Calculated properties

1. WO3 [Pm-3m]: PET-OMat-S (machine-learned potential) lowest q = 0 optical phonon frequency ν_opt (minus sign if imaginary) 87.13 cm⁻¹
2. La1 Na1 O6 Sn2 [P4/mmm, #123]: DFT (PBEsol) (remark: doubtful) harmonic mean of the directional hole effective masses 1.870 m₀
3. C2 Cd1 In1 La6 [P4/mmm, #123], (110)-plane biaxial strain: +0.8%: DFT (PBEsol) relative change in the (110) interplanar spacing -0.632 %
4. antiperovskite Fe4N, magnetic moments reversed on every other (111) plane: PW91 D(E) averaged from about 0.4 eV below to about 0.4 eV above EF 1.334 states/eV per atom, maximum local spin moment 2.735 μB [measured: Fe4N (γ' antiperovskite, Pm-3m): ordered moment 2.01 μB (for Fe, face-centre site Fe II)]
5. Al2 B1 Ga2 P5 [R3m, #160], uniaxial [11-20] strain of -4.5%: GFN1-xTB (tight binding) average volume per atom 20 A^3/atom
6. Co1 Cu1 F3 [R-3c, #167]: PBE+U enthalpy of formation -1.8 eV per atom
7. ordered In0.5Al0.25Ga0.25As [P3m1, #156]: SCAN theoretical direct gap Eg,dir 0.281 eV
8. ordered InAs0.2Sb0.8 [P4/mmm, #123]: DFT (PBE) (remark: doubtful) D(E) averaged from about 0.2 eV below to about 0.2 eV above EF 0.523 states/eV per atom
9. Hf1 Nb1 O4 [R-3m, #166], (0001)-plane biaxial strain: -2%: PET-OMat-S (machine-learned potential) strain energy per atom 10.38 meV/atom, average of the two in-plane principal stresses (tension taken as positive) -7.736 GPa
10. K1 La1 Pt2 Sb2 [Pmm2, #25]: DFT (PBE) average volume per atom 27 A^3/atom
11. Ag1 Cu1 Eu2 Sb2 [P-6m2, #187]: DFT (PBEsol) magnetic moment per atom 2.3 μB/atom
12. PtAl2 [I4/mcm]: DFT-LDA theoretical energy band gap 0.0 eV [measured: PtAl2 (Fm-3m): band gap 0 eV (a metal, no gap)]
13. Ca2SnTiO6 [Pmm2]: DFT-LDA (remark: doubtful) conduction-band effective mass 1.25 m₀
14. Pt1 Sn4 [Ccce, #68], uniaxial [001] strain of -3%: DFT (r2SCAN) average volume per atom 24 A^3/atom [measured: unstrained Pt1 Sn4 (Ccce): volume 23.39 Å³/atom (diffraction)]
15. ordered W0.5Mo0.5Te2 [P-6m2, #187], (0001)-plane biaxial strain: +3%: rev-vdW-DF2 theoretical energy band gap 0.4 eV
16. ordered SnS0.6Se1.4 [Cm, #8]: PBE+D3(BJ) shortest Sn–neighbor distance in the first coordination shell 2.599 angstrom, largest Sn–ligand distance in the first coordination shell 2.735 angstrom
17. B2 NiMn [Pm-3m], +1.5% shear strain between [001] and [110]: DFT (PBEsol) D(E) averaged from about 0.2 eV below to about 0.2 eV above EF 0.764 states/eV per atom, spin polarization ratio near the Fermi energy -65.89 %, maximum local spin moment 3.332 μB, strain energy per atom 0.977 meV/atom, shear stress σs 1.774 GPa
18. ordered Zr0.5Ti0.5O2 [Cmmm, #65]: GW (G0W0 from LDA) theoretical direct gap Eg,dir 3.925 eV [measured: Zr0.5Ti0.5O2 (alloy, Pbcn): band gap 3.65 eV (diffuse reflectance at room temperature)]
19. LiNbO3 [C2/c]: PBE0@PBE theoretical direct gap Eg,dir 6.369 eV [measured: LiNbO3 (R3c): smallest direct gap 4.12 eV (optical absorption)]
20. Cd1 O4 Sn3 [P4mm, #99]: PBE+D3(BJ) conduction-band effective mass 0.93 m₀
21. B2 CoFe [Pm-3m, #221]: DFT (PBE) magnetic moment per atom 2.3 μB/atom [measured: saturation moment per atom 2.35 μB (CsCl type (B2), atomically ordered)]
22. Cs1 O1 [Immm, #71]: PET-MAD-S 1.6 (machine-learned potential) average volume per atom 26 A^3/atom [measured: volume 26.11 Å³/atom (diffraction)]
23. Bi1 O6 Sr2 Ta1 [Amm2, #38], applied [001]–[100] shear of +3%: DFT (PBEsol) mean NN distance 2.084 angstrom, shortest Bi–neighbor distance in the first coordination shell 2.208 angstrom, largest Bi–ligand distance in the first coordination shell 2.387 angstrom
24. Hf5 N7 Zr2 [C2/m, #12], at 9 GPa: DFT (r2SCAN) theoretical energy band gap 0.0 eV